DFT results

At the r2SCAN level, Sc2RhGa (Fm-3m) shows an E_surf for the lowest-energy termination of the most easily formed face of 1.28 J/m². According to r2SCAN, SmNi4Si (Cmmm) has a formation energy from the elements of -0.56 eV/atom. At the a hydrogen-like model (on r2SCAN+rVV10's band mass) level, interstitial indium in InSiTe₃ (P3̄1m) (remark: a hydrogen-like estimate) shows a depth of the defect donor level from the conduction band edge (HSE06 hybrid functional) of 0.02 eV. At the r2SCAN level, GdPd₃ (Pm3̄m) shows an elongation of the equilibrium morphology of 1, a flatness of the equilibrium crystal habit of 1, a proportion of the equilibrium particle surface occupied by the dominant facet type of 41.1 %, a Wulff-averaged surface energy of 1.55 J/m², a 5 nm particle formation energy of -0.642 eV/atom and a sphericity of the equilibrium crystal shape of 0.97. At the G₀W₀@r2SCAN, with the vacuum from r2SCAN level, the (010) face of H₁₀B₂N₂ (Pc) shows an electron affinity χ at the G_0W_0 level of -1.33 eV and an E_vac − E_VBM (G0W0, lowest-energy surface) of 8.34 eV. According to r2SCAN+rVV10, the (110) surface of CaNbO4 (P-1) has a semi-local DFT electron affinity (EA) of 2.97 eV and an ionisation energy I at the semilocal level of 6.47 eV. At the r2SCAN level, Co₄Cd (I4/m) shows a bulk modulus B0 of 152 GPa. According to r2SCAN, the (102) face of Ta₄ZnB (P4/nbm) has a specific surface energy of 3.01 J/m². At the r2SCAN level, Ca2Mg2As3 (C2/m) shows a shear modulus of 35 GPa and an elastic modulus of 85 GPa. Measurements on BaAg2GeS4 (I-42m) find a band gap of 2.02 eV (powder, UV-Vis-NIR diffuse reflectance). At the an optimally tuned hybrid with spin-orbit coupling level, BaAg₂GeS₄ (I4̄2m) shows a calculated VBM–CBM gap of 2.05 eV. According to r2SCAN+rVV10, TiMoTc2 (Fm-3m) has a calculated VBM–CBM gap of 0.00 eV. At the r2SCAN level, the (112) face of HfCuSiAs (P4/nmm) (remark: on (112), O next to Hf, H to Hf and Si) shows an Ea(H₂O* dissociation, r2SCAN) of 0.46 eV, a r2SCAN transition-state energy for H₂O dissociation of -0.594 eV and an EFS(H₂O dissociation, adjacent fragments, r²SCAN) of -1.82 eV. According to HSE06, La₂GaSe (Cmcm) has a calculated VBM–CBM gap of 0.00 eV. At the r2SCAN level, Ti4WC5 (R-3m) shows a mass density of 7.11 g/cm³, a formation energy with respect to competing phases of 48 meV atom⁻¹, a cohesive energy of 7.27 eV/atom and a density of states at the Fermi level of 0.20 per eV per atom. At the PBEsol level, Zr₃Zn (I4/mmm) shows a mass density of 7.11 g/cm³, a formation energy with respect to competing phases of 12 meV atom⁻¹ and a density of states at the Fermi level of 0.55 per eV per atom. According to r2SCAN, HgIn2S4 (Fd-3m) has a minimum anti-site pair energy of 0.79 eV. According to r2SCAN, Ti₃Fe (Immm) has a formation energy from the elements of -0.08 eV/atom. At the r2SCAN level, Sc₄Si₂N (I4/mmm) shows a shear modulus of 64 GPa and an elastic modulus of 160 GPa. According to HSE06, HoAuS₂ (P3m1) (remark: 4f levels left out) has a calculated minimum direct energy gap of 1.83 eV. At the the study of adsorption in BEEF-vdW (on RPBE's structures) level, the (11-20) surface of Co4GaGe3 (R3) shows a BEEF-vdW ensemble spread of the H* binding energy of 0.09 eV, a BEEF-vdW ensemble standard deviation of the CO adsorption energy of 0.14 eV and a BEEF-vdW ensemble uncertainty in the adsorption energy difference between H and CO of 0.10 eV. According to r2SCAN, without spin-orbit coupling, over all directions, InGa2N3 (Cmc21) has an electron effective mass m* of 0.14 m₀. At the r2SCANh level, Ca₁₆Ge₁₅SiN₃₂ (I4̄) shows a net spin moment of 0.00 μB/atom. At the r2SCAN level, Fe₂Zn₅ (C2/m) shows a net spin moment of 0.00 μB/atom. At the r2SCAN, against HSE06's band edges level, silver at an interstitial site in Zn₂TiO₄ (Imma) shows a position of the defect's donor level below E_CBM of 0.35 eV and a deepest defect transition level, from the nearer of the VBM and CBM of 0.75 eV.